First-principles data

Compound  Symmetry  Functional  Result  observed
MgNi$_{4}$In  F$\bar{4}$3m, No. 216  r²SCAN  volume 13 Å3/atom  -
CmWO$_{3}$N  P$\bar{1}$, No. 2  r2SCAN+rVV10  mass per unit volume 10.44 g/cc; energy relative to competing phases 25 meV per atom; crystal binding energy relative to isolated atoms 6.80 eV per atom  -
LaCo$_{3}$Ga$_{2}$  P6/mmm, No. 191  r²SCAN  mass per unit volume 7.97 g/cc; energy relative to competing phases 176 meV per atom; crystal binding energy relative to isolated atoms 4.20 eV per atom; total density of states (TDOS) at E$_{F}$ 0.52 per eV per atom  -
NaAgLuF$_{5}$  C222$_{1}$, No. 20  r²SCAN  volume 14 Å3/atom  -
MnAs$_{2}$O$_{4}$  I$\bar{4}$, No. 82  r2SCAN+U  net spin moment 0.0 Bohr magnetons per atom  -
Tl$_{3}$SbTe$_{4}$  I$\bar{4}$3m, No. 217  r2SCAN+rVV10  ΔH$_{f}$ -0.2 eV per atom  -
CrNbVO$_{6}$  C2, No. 5  HSE06  calculated smallest direct band-gap energy E$_{g}$,dir 2.43 eV  -
CsFeO$_{2}$  Cmce, No. 64  r2SCAN+U  largest local moment 3.64 μ_B; μ_0M_s 0.00 T; energy advantage of parallel spin alignment over the best alternative arrangement -242 meV per magnetic atom  CsFeO2 (Pbca): ordered moment 3.9 μB (for Fe, neutron powder diffraction)
Li$_{3}$Mn$_{2}$Sn$_{2}$  P4mm, No. 99  r²SCAN  volume 20 Å3/atom  -
TaVW2  F-43m  r²SCAN  ΔH$_{f}$ -0.1 eV per atom  -
BaMg$_{2}$Ge$_{2}$  I4/mmm, No. 139  r2SCAN+rVV10  net spin moment 0.0 Bohr magnetons per atom  -
CaCu5-type GdCu$_{5}$  -  r²SCAN  mass per unit volume 8.95 g/cc; crystal binding energy relative to isolated atoms 4.08 eV per atom; total density of states (TDOS) at E$_{F}$ 0.57 per eV per atom  -
LiMnRuBr$_{6}$  P2/m, No. 10  r2SCAN+U+rVV10  volume 25 Å3/atom  -
tetragonal KN$_{3}$  -  the RPA on formation and cohesion (on PBE's orbitals)  energy of formation from the elements within the RPA -0.01 eV per atom; cohesive energy E$_{coh}$ from ACFDT-RPA 3.83 eV per atom  formation enthalpy -1.4 kJ/mol (298 K)
SiC  Pbca  r²SCAN  volume 11 Å3/atom  SiC (51-layer polytype, R3m): volume 10.34 Å³/atom (diffraction)
VW$_{3}$  Fm$\bar{3}$m, No. 225  r²SCAN  ΔH$_{f}$ -0.1 eV per atom  -